[r2SCAN+DMFT at 600 K with a fixed double counting] L10 FePd in P4/mmm: light transmittance τ_v (metal film, thickness 10 nm, DMFT) = 21 %, paramagnetic gap from the DMFT optics calculation = 0.0 eV, ∫σ_DMFT(ω)dω/∫σ_band(ω)dω for ħω below 0.5 eV = 41 %, DMFT absorption coefficient at 5000 nm = 31.2 per μm, 5000 nm optical reflectivity within DMFT = 85 %, DMFT solar absorptance of a flat surface = 31.8 %
[r2SCAN+rVV10] Ag2AlBS4 in #82: average volume per atom = 18.4 Å³ per atom
[r2SCAN with independent particles and HSE06's gap] rhombohedral LAO: Abbe number (ν_d) = 47.4, variation of the optical absorption onset with polarisation = 0.09 eV, ion-clamped dielectric constant within the independent-particle approximation (IPA) = 4.07, theoretical maximum solar cell efficiency for a film 500 nm thick = 0.0 %, absorption coefficient at 589 nm = 0.00 per μm; vs measured: electronic permittivity = 4.51 (perovskite, single crystal, FTIR reflectivity with factorized TO-LO fit)
[r2SCAN+U, quasi-harmonic to first order] BaGd2NiO5 (barium gadolinium nickel oxide) in #71: average linear thermal expansion coefficient at 300 K (r2SCAN+U) = 11.9 ×10⁻⁶ K⁻¹, mean linear thermal expansion coefficient from 300 to 1000 K calculated with r2SCAN+U = 13.03 ×10⁻⁶ K⁻¹, thermodynamic Grüneisen parameter at 300 K from r2SCAN with a Hubbard U correction = 1.97, isochoric thermal pressure coefficient γ_V at 300 K from r2SCAN with a Hubbard U correction = 4.90 MPa/K
[HSE06] BaAgSF in #129: theoretical bandgap = 2.59 eV
[phonons at Γ and the response to a field (r2SCAN+U)] Zn2WO4 (zinc tungsten oxide) in #15: static permittivity entered in the AMSET transport calculation = 19.6, effective polar optical phonon energy = 42 meV
[r2SCAN] Hf-Sn compound Hf3Sn in #63, (110) facet: workfunction = 4.05 eV
[r2SCAN] Os2Ge3 (osmium germanide) in #60, (021) facet: surface energy per unit area = 1.77 J m⁻²